Computed values

DFT-HSE06 run on Mg2Be8Se7S3 (P-4m2, #115) finished: computed bandgap = 3.5 eV
DFT-HSE06 run on ZrCuSiAs-type LaMnAsO finished: computed bandgap = 1.7 eV [lab value: band gap 1.07 eV (tetragonal, ceramic, DC resistivity)]
DFT-PBEsol run on NbMoCN (Pmm2, #25) finished: computed bandgap = 0.0 eV
DFT-r2SCAN run on CsTaWO6 (Ima2) finished: computed bandgap = 3.5 eV [lab value: CsTaWO6 (defect pyrochlore, Fd-3m): optical gap 3.8 eV (powder, undoped)]
DFT-HSE06 run on Bi6IrO12 (R-3, #148) finished: computed bandgap = 1.5 eV
DD-r²SCANH with spin-orbit coupling run on ZrSe2 (R-3m, #166) finished: computed bandgap = 0.9 eV [lab value: ZrSe2 (P-3m1): band gap 1.18 eV]
an optimally tuned hybrid with spin-orbit coupling run on MoO3 (P31m, #157) finished: computed bandgap = 3.8 eV [lab value: MoO3 (orthorhombic alpha-MoO3, Pnma): band gap 3.2 eV]
GW (G₀W₀@r²SCAN) run on alpha-Zn3P2 (P42/nmc), start: r²SCAN finished: computed bandgap = 1.2 eV [lab value: band gap 1.5 eV (300 K, direct)]
DFT-HSE06 run on RbSn3Sb3 (P3m1, #156) finished: computed bandgap = 0.0 eV
DFT-HSE06 run on Bi(CO3)F (Amm2, #38) finished: computed bandgap = 5.6 eV
DFT-HSE06 run on paracostibite CoSbS finished: computed bandgap = 1.3 eV [lab value: band gap 0.5 eV (pararammelsbergite type, thermal gap, from data above 600 K, resistivity vs temperature)]
DFT-HSE06 run on Cu3HgZn2GaSiTe8 (P222, #16) finished: computed bandgap = 0.9 eV
an optimally tuned hybrid with spin-orbit coupling run on GaAlF4 (Cc, #9) finished: computed bandgap = 5.2 eV
r²SCAN+rVV10 run on GeS2F12 (Pnnm) finished: computed bandgap = 5.9 eV
r²SCAN+rVV10 run on HfOS (Pnma) finished: computed bandgap = 2.5 eV
DFT-HSE06 run on Na4NiPtO4 (Pmmm, #47) finished: computed bandgap = 2.9 eV
DFT-HSE06 run on ThPaGeTe (P4/nmm, #129) finished: computed bandgap = 0.0 eV
DFT-HSE06 run on Ge2SeS (P21/m, #11) finished: computed bandgap = 1.5 eV [lab value: Ge2SeS (alloy, Pnma): band gap 1.28 eV (optical absorption)]
DFT-r2SCAN run on MgTiTaN3 (P-6m2, #187) finished: computed bandgap = 0.0 eV
HSE06+D3 run on Li2Ge2Te3 (R-3m, #166) finished: computed bandgap = 1.3 eV
r²SCAN+U run on FeGeO3 (P2/m, #10) finished: computed bandgap = 0.9 eV
DFT-r2SCAN run on Ca3Hg3Sb4 (P21/m, #11) finished: computed bandgap = 0.0 eV
DFT-HSE06 run on CsKHg2Cd4Te7 (Cmm2) finished: computed bandgap = 1.7 eV
r²SCAN+rVV10 run on Zr3In (Pm-3m) finished: computed bandgap = 0.0 eV